{"compound": "Ba2ZrTiO6", "space_group": "P4/mmm", "system": "-3% biaxial strain in the (110) plane", "method": "DFT-PBE", "volume [Å³ per atom]": 13.5}
{"compound": "O2 Sc2 Se1", "space_group": "#139", "method": "AM05", "remark": "without LO-TO splitting", "highest zone-center phonon frequency [cm⁻¹]": 597}
{"compound": "Mo3 Sn1 Te8", "space_group": "#25", "method": "DFT (LDA)", "density of states within about 0.4 eV of the Fermi level [states/eV per atom]": 0.394}
{"compound": "zinc-blende AlAs", "system": "-4.5% (110) biaxial strain", "expt.": "unstrained AlAs (F-43m): volume = 22.67 Å³/atom (diffraction)", "method": "PET-OMAD-S (machine-learned potential)", "volume [Å³ per atom]": 21.6}
{"compound": "B2 NiAl", "space_group": "#221", "expt.": "density = 5.86 g/cm³, a = 2.887 Å (298 K)", "method": "DFT-PBEsol", "density [g/cm³]": 6.064, "mean distance to the nearest neighbour [Å]": 2.479, "lattice constant a [Å]": 2.863, "mean distance from the Ni site to its 8 nearest neighbours [Å]": 2.479}
{"compound": "Cu1 O2 Sn1", "space_group": "#99", "method": "DFT (LDA)", "remark": "doubtful: it includes the strain energy of another functional's geometry", "formation energy [eV per atom]": -1.00}
{"compound": "Ag1 As1 Cl1 Ni1", "space_group": "#160", "system": "+1.5% (0001) biaxial strain", "method": "DFT-PBEsol", "lattice constant a [Å]": 3.313, "lattice constant c [Å]": 22.30, "density [g/cm³]": 6.510, "mean distance to the nearest neighbour [Å]": 2.396, "shortest distance from Ni to its first shell of neighbours [Å]": 2.309, "longest distance from Ni to its first shell of neighbours [Å]": 2.510}
{"compound": "As1 Ga1 In2 Sb2", "space_group": "#31", "system": "-1.2% uniaxial deformation along [100]", "method": "DFT-PBEsol", "lattice constant a [Å]": 4.363, "lattice constant b [Å]": 13.27, "lattice constant c [Å]": 6.259, "density [g/cm³]": 5.663, "mean distance to the nearest neighbour [Å]": 2.609, "shortest distance from As to its first shell of neighbours [Å]": 2.458}
{"compound": "C1 Ge1 Si2", "space_group": "#31", "method": "DFT-PBEsol", "density of states within about 0.2 eV of the Fermi level [states/eV per atom]": 0.173}
{"compound": "Ba2 O6 Sn1 Zr1", "space_group": "#225", "method": "DFT-PBEsol", "volume [Å³ per atom]": 14.3}
{"compound": "SnPb4CGe4", "space_group": "R3m", "method": "PET-OMAD-S (machine-learned potential)", "volume [Å³ per atom]": 28.3}
{"compound": "InGa2AlO6", "space_group": "R3", "method": "DFT-PBE", "formation energy [eV per atom]": -1.96}
{"compound": "Cd1 Cs1 K1 Se2", "space_group": "#115", "method": "MACE-MPA-0 (machine-learned potential)", "bulk modulus [GPa]": 21}
{"compound": "ScIn2AlN4", "space_group": "P3m1", "system": "on the lattice of ScIn2GaN4", "method": "PBEsol0", "computed smallest direct gap [eV]": 2.523}
{"compound": "Mo1 O1 S1", "space_group": "#216", "method": "DFT-PBE", "lowest optical phonon at the zone centre (negative if imaginary) [cm⁻¹]": 245.8}
{"compound": "ordered Hf0.25Zr0.75Se2", "space_group": "#215", "method": "DFT-PBEsol", "volume [Å³ per atom]": 23.2}
{"compound": "CrB-type HfAl", "space_group": "#63", "system": "at a pressure of 20 GPa", "method": "DFT-PBE", "volume [Å³ per atom]": 16.7}
{"compound": "Al1 Ga2 P3", "space_group": "#119", "method": "DFT (LDA)", "volume [Å³ per atom]": 19.8}
{"compound": "ordered Ta0.5Nb0.5C", "space_group": "#123", "method": "DFT-PBEsol", "bulk modulus [GPa]": 338}
{"compound": "Fe1 Ga2 Ge2 Mo1", "space_group": "#115", "method": "PET-OMat-S (machine-learned potential)", "remark": "without LO-TO splitting", "highest zone-center phonon frequency [cm⁻¹]": 245}
{"compound": "sphalerite (ZnS)", "expt.": "shear modulus = 31.5 GPa (295 K, Voigt-Reuss-Hill average of measured elastic constants), Young's modulus = 75 GPa (zincblende), C11 = 101 GPa (zincblende, single crystal, 298 K), C12 = 65.34 GPa (cubic, single crystal, 298 K, constant E), C44 = 46.2 GPa (cubic ZnS structure)", "method": "DFT-PBE", "shear modulus (Hill average) [GPa]": 33.25, "Young's modulus (Hill average) [GPa]": 86.14, "elastic constant C11 [GPa]": 97.35, "elastic constant C12 [GPa]": 56.45, "elastic constant C44 [GPa]": 46.06}
{"compound": "rhombohedral SbI3", "system": "-0.5% (0001) biaxial strain", "expt.": "unstrained SbI3 (R-3): band gap = 2.2 eV", "method": "HSE06@PBE", "computed smallest direct gap [eV]": 2.605}
{"compound": "rhombohedral ScCuO2", "system": "at a pressure of 6 GPa", "method": "DFT-PBEsol", "remark": "without LO-TO splitting", "highest zone-center phonon frequency [cm⁻¹]": 724}
{"compound": "Al3 C5 Zr3", "space_group": "#194", "method": "PET-OMat-S (machine-learned potential)", "volume [Å³ per atom]": 12.3}